{"formula": "tetragonal Al₂BiLaO₆", "sg": "P4₂/mcm, #132", "case": "(001) biaxial strain, ε∥ = -3%, ε⊥ = 0", "xc": "r²SCAN", "electron effective mass [electron masses]": 0.45}
{"formula": "tetragonal NbTaK₂O₆", "sg": "P4/mmm, #123", "xc": "LDA", "calculated band gap [eV]": 1.55, "expt.": "KTa0.5Nb0.5O3 (alloy): band gap = 3.6 eV"}
{"formula": "monoclinic B₄P₂AsSb", "sg": "Cm, #8", "xc": "GGA-PBE", "mean distance from the B site to its 4 nearest neighbours [Å]": 2.083}
{"formula": "cubic Hf₂SrBaO₆", "sg": "Fm3̄m, #225", "xc": "HSEsol", "calculated smallest direct gap [eV]": 5.017}
{"formula": "M'-yttrium tantalate", "case": "ε_[100] = +1.6%, uniaxial", "xc": "MACE-MPA-0+D3(BJ) (machine-learned potential)", "energy relative to the unstrained cell [meV/atom]": 2.333, "uniaxial stress, positive in tension [GPa]": 3.779}
{"formula": "Heusler Co₂MnSi", "xc": "WC", "density of states within about 0.2 eV of the Fermi level [states/eV per atom]": 0.303, "mean Fermi velocity [10⁵ m/s]": 5.132, "spin polarisation near the Fermi level [%]": 98.42, "largest spin moment on one atom [μB]": 2.865, "expt.": "ordered moment = 3.57 μB (Heusler, for Mn)"}
{"formula": "tetragonal ordered HgSe₀.₅S₀.₅", "sg": "P4̄m2, #115", "case": "keeping the Cd₂SeS lattice", "xc": "GGA-PBEsol", "mean distance to the nearest neighbour [Å]": 2.559, "mean distance from the Hg site to its 4 nearest neighbours [Å]": 2.581}
{"formula": "2H-WS2", "sg": "P63/mmc", "xc": "LAK", "hole mass (harmonic mean over directions) [m_e]": 0.639, "expt.": "WS2 (single layer, P63/mmc): hole mass = 0.4 m_e (monolayer, film, 110 K, ARPES)"}
{"formula": "orthorhombic Ga₃Au", "sg": "Amm2, #38", "case": "(001)-plane biaxial strain: +4.5%", "xc": "GGA-PBEsol", "remark": "doubtful", "energy relative to the unstrained cell [meV/atom]": 12.26}
{"formula": "orthorhombic PdCo₄", "sg": "Cmcm, #63", "xc": "MEAM (force field)", "remark": "without LO-TO splitting", "highest zone-center phonon [cm⁻¹]": 326}
{"formula": "tetragonal AuCs₂SbCl₆", "sg": "P4/mmm, #123", "xc": "PBE+D3(BJ)", "remark": "doubtful: it includes the strain energy of another functional's geometry", "formation energy [eV per atom]": -1.27}
{"formula": "orthorhombic Pd₂Mn", "sg": "Pnma, #62", "case": "+1.5% strain along the [001] axis, no transverse cell relaxation", "xc": "GGA-PBEsol", "magnetic moment [μB per atom]": 0.00}
{"formula": "Ag2ZnPbS4", "sg": "I-42m", "case": "+2.4% biaxial strain in the (100) plane", "xc": "PBE+D3(BJ)", "volume [Å³ per atom]": 23.5}
{"formula": "CdZn5S4Se2", "sg": "P3m1", "case": "+1.6% uniaxial strain along [1-100], other dimensions held", "xc": "HSE06@PBE", "calculated band gap [eV]": 2.19}
{"formula": "tetragonal CSi₇", "sg": "I4̄2m, #121", "xc": "GGA-PBE", "density [g/cm³]": 2.492, "mean distance to the nearest neighbour [Å]": 2.105, "lattice constant a [Å]": 5.199, "lattice constant c [Å]": 10.29, "mean distance from the C site to its 4 nearest neighbours [Å]": 1.954}
{"formula": "AlTaO4", "sg": "Cmmm", "case": "+5.4% shear strain between [100] and [001]", "xc": "optB88-vdW", "calculated smallest direct gap [eV]": 1.905}
{"formula": "GaAlO3", "sg": "R-3", "xc": "HSE06@PBE", "calculated band gap [eV]": 5.47, "expt.": "GaAlO3 (alloy, R-3c): band gap = 6.45 eV (film, XPS energy-loss onset)"}
{"formula": "rhombohedral scandium aluminate (ScAlO₃)", "sg": "R32, #155", "xc": "LDA", "calculated band gap [eV]": 4.24}
{"formula": "orthorhombic GaGd₃P₃", "sg": "Pnma, #62", "xc": "PBE+U", "magnetic moment [μB per atom]": 3.12}
{"formula": "In3PAs2", "sg": "I-4m2", "xc": "r2SCAN0", "calculated smallest direct gap [eV]": 1.221, "expt.": "In3PAs2 (alloy, F-43m): band gap = 0.7 eV (0 K, transmission edge and photoluminescence)"}
{"formula": "tetragonal TiAg₂Cs₂Te₄", "sg": "P4₂/mcm, #132", "xc": "GGA-PBEsol", "density [g/cm³]": 5.601, "mean distance to the nearest neighbour [Å]": 2.930, "lattice constant a [Å]": 6.413, "lattice constant c [Å]": 14.99, "mean distance from the Te site to its 3 nearest neighbours [Å]": 2.718}
{"formula": "Sb₂SeTe₂", "case": "two-dimensional crystal, biaxial in-plane strain ε = +1.6%", "xc": "GGA-PBEsol", "remark": "doubtful", "ionization energy [eV]": 5.04}
{"formula": "SbTaC₂", "case": "two-dimensional crystal", "xc": "LDA+U", "calculated smallest direct gap [eV]": 2.001}
{"formula": "cubic SnAuAgMg", "sg": "F4̄3m, #216", "xc": "GGA-PBEsol", "volume [Å³ per atom]": 19.0}
{"formula": "YScAlN3", "sg": "P3m1", "case": "+2.4% uniaxial strain along [1-100], other dimensions held", "xc": "HSE", "calculated band gap [eV]": 1.30}
{"formula": "monoclinic CrCaCl₅", "sg": "C2/c, #15", "case": "collinear AFM, moments changing sign from one (001) plane to the next", "xc": "GGA-PBEsol", "density [g/cm³]": 2.678, "mean distance to the nearest neighbour [Å]": 2.366}
{"formula": "cubic InCo₃N", "sg": "Pm3̄m, #221", "case": "ε_[111] = +2%, uniaxial", "xc": "GGA-PBE", "lattice constant a [Å]": 3.864, "density [g/cm³]": 8.802, "mean distance to the nearest neighbour [Å]": 2.087, "shortest distance from N to its first shell of neighbours [Å]": 1.932, "longest distance from N to its first shell of neighbours [Å]": 1.932, "mean transverse strain [%]": -0.580, "expt.": "unstrained InCo3N (Pm-3m): a = 3.854 Å (powder diffraction)"}
{"formula": "tetragonal ordered Ta₀.₅Nb₀.₅Ru", "sg": "P4/mmm, #123", "case": "(100) biaxial strain, ε∥ = +3%, ε⊥ = 0", "xc": "GGA-PBEsol", "calculated band gap [eV]": 0.00}
{"formula": "rhombohedral ZrAl₂SrO₆", "sg": "R32, #155", "xc": "LDA", "calculated band gap [eV]": 3.49}
{"formula": "trigonal ordered Sn₀.₂Si₀.₈C", "sg": "P3m1, #156", "xc": "GGA-PBE", "lattice constant a [Å]": 3.193, "lattice constant c [Å]": 13.14, "density [g/cm³]": 4.166, "mean distance to the nearest neighbour [Å]": 1.909, "shortest distance from Si to its first shell of neighbours [Å]": 1.855, "longest distance from Si to its first shell of neighbours [Å]": 1.945}
{"formula": "RhNi", "sg": "R-3m", "xc": "optB86b-vdW", "density of states within about 0.2 eV of the Fermi level [states/eV per atom]": 1.854, "mean Fermi velocity [10⁵ m/s]": 3.066, "spin polarisation near the Fermi level [%]": -16.32, "largest spin moment on one atom [μB]": 0.571}
{"formula": "RbInZr2O6", "sg": "I-42m", "xc": "revPBE", "electron effective mass [electron masses]": 0.45}